DFT results

MS2 run on Ca(OH)2 in P-3m1 finished: cell volume per atom = 10.8 Å³/atom; vs measured: volume = 11.04 Å³/atom (diffraction)
r2SCAN, at 300 K with vibrations run on hexagonal close-packed Lu finished: cell volume per atom = 29.5 Å³/atom; vs measured: volume = 29.50 Å³/atom (diffraction)
PBE run on A15 V3Si finished: cell volume per atom = 13.0 Å³/atom; vs measured: volume = 13.30 Å³/atom (diffraction)
revPBE+D3 run on Heusler Pd2TiSn finished: cell volume per atom = 15.9 Å³/atom
B3LYP run on YbCl2 in Pbca finished: cell volume per atom = 27.2 Å³/atom; vs measured: volume = 25.61 Å³/atom (diffraction)
revTPSS run on α-Dy2S3 finished: cell volume per atom = 21.2 Å³/atom; vs measured: volume = 21.38 Å³/atom (diffraction)
vdW-DF3-opt2 run on monoclinic Pb2Nb2O3(SeO3)4 in No. 15 finished: cell volume per atom = 15.6 Å³/atom; vs measured: volume = 15.45 Å³/atom (293 K, diffraction)
revPBE+D3 run on CsCl-type ScAu finished: cell volume per atom = 18.6 Å³/atom; vs measured: volume = 19.14 Å³/atom (diffraction)
BEEF-vdW run on C14 ZrAl2 finished: cell volume per atom = 17.7 Å³/atom
BEEF-vdW run on CsCl-type LaMg finished: cell volume per atom = 31.5 Å³/atom; vs measured: volume = 31.05 Å³/atom (diffraction)
LAK run on CoPS3 in C2/m finished: cell volume per atom = 20.4 Å³/atom
PBE run on hexagonal NbCo3 in No. 186 finished: cell volume per atom = 12.4 Å³/atom
BLYP run on alpha-ZrSi finished: cell volume per atom = 18.5 Å³/atom; vs measured: volume = 17.41 Å³/atom (diffraction)
B3LYP run on beta-pyrochlore CsOs2O6 finished: cell volume per atom = 14.9 Å³/atom
BEEF-vdW run on rock-salt PrAs finished: cell volume per atom = 28.5 Å³/atom; vs measured: volume = 26.96 Å³/atom (diffraction)
SCAN run on orthorhombic Cs2ZnGe3Te8 in No. 19 finished: cell volume per atom = 37.3 Å³/atom; vs measured: volume = 35.86 Å³/atom (293 K, diffraction)
vdW-DF-cx run on D03 Fe3Ga finished: cell volume per atom = 11.5 Å³/atom; vs measured: Fe3Ga (Pm-3m): volume = 12.67 Å³/atom (diffraction)
MS2 run on rutile-type FeF2 finished: cell volume per atom = 12.1 Å³/atom; vs measured: volume = 12.17 Å³/atom (diffraction)
AM05 run on rock-salt LaN finished: cell volume per atom = 18.1 Å³/atom; vs measured: volume = 18.62 Å³/atom (diffraction)
HSE06+D3 run on B1 ThC finished: cell volume per atom = 18.5 Å³/atom
PBE0 run on orthorhombic ZnSiN2 in No. 33 finished: cell volume per atom = 10.3 Å³/atom
revPBE run on orthorhombic Ba2YGaTe5 in No. 36 finished: cell volume per atom = 38.0 Å³/atom; vs measured: volume = 34.73 Å³/atom (153 K, diffraction)
vdW-DF2 run on orthorhombic La4Ni3O10 in No. 64 finished: cell volume per atom = 13.3 Å³/atom; vs measured: volume = 12.16 Å³/atom (diffraction)
r2SCANh run on cubic Co2FeGa in No. 225 finished: cell volume per atom = 11.4 Å³/atom; vs measured: volume = 11.80 Å³/atom (diffraction)